Within Boltzmann equation in r2SCAN, rhombohedral Ga3O3(AsO4) [R3m] is found to have a Wigner coherence term as a fraction of the total lattice thermal conductivity at 300 K (r2SCAN, Boltzmann transport) of 8.41 %, a ratio of maximum to minimum directional lattice thermal conductivity at 300 K from the Boltzmann transport equation with the r2SCAN functional of 1.05, a 300 K lattice thermal conductivity (LTC) in the lowest-κ direction from r2SCAN Boltzmann transport calculations of 4.91 W m-1 K-1, an average phonon linewidth-to-frequency ratio at 300 K from the Boltzmann transport equation with r2SCAN of 3.38 % and a κ_l,avg (300 K, phonon BTE, r2SCAN) of 4.99 W m-1 K-1.

tetragonal Ti4MnPd3 [P4/mmm] was studied in r²SCAN, where its mean atomic volume equals 14.9 Å³ per atom.

Hg2BeTe3 [Cmc21] was studied in DD-RSH-CAM with spin-orbit coupling, where its computed DD-RSH-CAM minimum direct gap minus fundamental gap equals 0.00 eV.

Experimentally, Y2Zn17 (R-3m) has a volume of 16.07 Å³/atom (diffraction). Y2Zn17 [R-3m] was studied in r²SCAN, where its mean atomic volume equals 15.5 Å³ per atom.

Within r²SCAN, the (010) surface of orthorhombic Sc5AsS4 [Immm] is found to have a vacuum work function of 2.85 eV.

Within r2SCAN, from the optical spectrum, trigonal Sc2TiN3 [P-3m1] is found to have an intraband plasma frequency of 4.39 eV.

Within r2SCAN+rVV10, tetragonal InSnBi [I4mm] is found to have an E_form of 0.13 eV/atom.

Within HSE06, orthorhombic Ba2La2O5 [Pnma] is found to have a total magnetic moment per atom of 0.00 μB per atom.

tetragonal Au4Cd9 [I4/mmm] was studied in r²SCAN, where its mean atomic volume equals 21.8 Å³ per atom.

Within r²SCAN, the (101) surface of Ti3Fe5P4 [Pm] is found to have a surface formation energy of 1.99 J/m^2.

Within Boltzmann equation in the hybrid HSE06, orthorhombic In2AlN3 [Cmc21] is found to have an off-diagonal share of the lattice thermal conductivity at 300 K in an HSE06 BTE calculation of 0.16 %, a ratio of κ_L along the most conductive direction to that along the least conductive at 300 K (Boltzmann transport, HSE06) of 1.18, a lattice thermal conductivity along the least conductive direction at 300 K (BTE, HSE06) of 47.77 W m-1 K-1, an average frequency-normalised phonon broadening at 300 K at the HSE06 level of 0.4 % and a κ_l,avg (HSE06, T = 300 K) of 52.81 W m-1 K-1.

The (01-18) surface of rhombohedral Sb2TeSe2 [R3m] was studied in r2SCAN+rVV10, where its surface formation energy equals 0.33 J/m^2.